DFT results

rhombohedral WTiC2 [#166] by LAK -> volume 10.4 Å³ per atom
TaNbSe2S2I4, sheet by PBE (remark: doubtful) -> hole mass (harmonic mean over directions) 1.472 m_e
SnGe3Si8 [P3m1], -1% uniaxial strain along [0001] by LDA (remark: doubtful: the gap is so narrow that the bands may be crossed or inverted) -> calculated smallest direct gap 0.203 eV
monoclinic Sn3GeSi2N8 [#6] by PBE -> shortest distance from Si to its first shell of neighbours 1.730 Å, longest distance from Si to its first shell of neighbours 1.842 Å
monoclinic TaMoO4 [#14], shear strain of +2.25% between the [001] and [010] directions by PBE -> calculated band gap 0.00 eV
tetragonal FeMn2CSn [#123] by PBE -> density of states within about 0.2 eV of the Fermi level 0.889 states/eV per atom, spin polarisation near the Fermi level -12.18 %, largest spin moment on one atom 1.295 μB
cubic KLaTiNbO6 [#216], +0.8% [111] uniaxial strain by PET-MAD-S 1.6 (machine-learned potential) -> energy relative to the unstrained cell 0.310 meV/atom, uniaxial stress, positive in tension 1.164 GPa
tetragonal Fe3Co2Pt [#123] by LDA -> calculated band gap 0.00 eV
ZrTiGe2 [Amm2], +0.75% uniaxial strain along [100] by PBE -> density of states within about 0.2 eV of the Fermi level 0.471 states/eV per atom, energy relative to the unstrained cell 0.306 meV/atom, uniaxial stress, positive in tension 0.743 GPa
tetragonal SrRuO3 [#140], ε_biax = -1% in the (001) plane by PBEsol -> volume 11.8 Å³ per atom; vs measured: unstrained SrRuO3 (Pnma): volume 12.08 Å³/atom (diffraction)
BaSrHf2O6 [P4/mmm], +2.4% shear strain between [110] and [001] by r²SCAN (remark: doubtful) -> hole mass (harmonic mean over directions) 1.258 m_e
trigonal ordered Si0.5Sn0.5 [#164] by PBE -> lattice constant a 4.209 Å, lattice constant c 7.187 Å, density 4.422 g/cm³, mean distance to the nearest neighbour 2.568 Å, shortest distance from Sn to another atom 2.624 Å
orthorhombic Al3B3N5Sb [#38] by HSE06 -> calculated band gap 0.00 eV
triclinic Sc2AlIn3N6 [#1], ε_biax = +0.75% in the (010) plane by CHGNet 0.3.0 (machine-learned potential) -> energy relative to the unstrained cell 0.691 meV/atom, mean in-plane stress, positive in tension 0.984 GPa
monoclinic ordered TiSi0.5Ge0.5 [#11], ε_biax = +0.5% in the (001) plane by PBEsol -> density of states within about 0.4 eV of the Fermi level 0.453 states/eV per atom, energy relative to the unstrained cell 0.649 meV/atom, mean in-plane stress, positive in tension 1.299 GPa
ZrTiSn2S8, isolated sheet, strained +0.75% along both in-plane axes by PBEsol -> ionization energy 6.63 eV
tetragonal ordered Sn0.5Ge0.5C7 [#115] by HSE06@PBE -> calculated band gap 2.73 eV
monoclinic ordered ZnS0.5Te0.5 [#8] by MS2 -> calculated smallest direct gap 0.761 eV
L11 PdAg [R-3m] by MACE-MPA-0 (machine-learned potential) -> volume 16.5 Å³ per atom
trigonal ordered WSe1.75Te0.25 [#156], ε_biax = -4.5% in the (0001) plane by PBE0@PBE -> calculated smallest direct gap 2.049 eV
hexagonal RuSi [#194] by PET-OMAD-S (machine-learned potential) -> energy relative to the P213 structure 711.2 meV/atom
monoclinic InAlO3 [#9], +1.5% [010] uniaxial strain by PBE -> volume 15.5 Å³ per atom
TiSSe, isolated sheet by HSEsol (remark: doubtful: this k-mesh is coarse for a metal) -> work function 5.30 eV
LiInO2 [I41/amd], -1% uniaxial strain along [001] by PET-OMAD-S (machine-learned potential) -> energy relative to the unstrained cell 0.285 meV/atom, uniaxial stress, positive in tension -0.797 GPa
Sn3SiO8 [Immm], +2.25% biaxial strain in the (001) plane, other dimensions held by MACE-MPA-0 (machine-learned potential) -> energy relative to the unstrained cell 16.92 meV/atom, mean in-plane stress, positive in tension 10.05 GPa
monoclinic ordered Hf0.5Zr0.5O2 [#14] by SCAN -> calculated band gap 4.18 eV
trigonal ZrMoN2 [#164], 25% unlike-species pairs, P-3m1 ordering by PBEsol -> density of states within about 0.4 eV of the Fermi level 0.387 states/eV per atom, energy relative to the P3m1 order -16.13 meV/atom
trigonal Zr2Si3C5 [#156] by PET-OMat-S (machine-learned potential) -> bulk modulus 163 GPa
cubic LaB6 [#221], at 2 GPa by MACE-MPA-0 (machine-learned potential) -> volume 10.3 Å³ per atom; vs measured: LaB6 (Pm-3m) at ambient pressure: volume 10.26 Å³/atom (diffraction)
PdNi3 [R-3m], spins ferromagnetic by PBE -> volume 12.2 Å³ per atom
tetragonal Sc3GaAlN5 [#107], ε_biax = +1.5% in the (001) plane by PBE0 -> calculated band gap 2.15 eV
rock-salt ScN [#225] by r²SCAN -> Poisson's ratio (Hill average) 0.187, longitudinal speed of sound in a polycrystal 10.13 km/s, transverse speed of sound in a polycrystal 6.285 km/s, elastic Debye temperature 914.8 K; vs measured: Debye temperature 721 K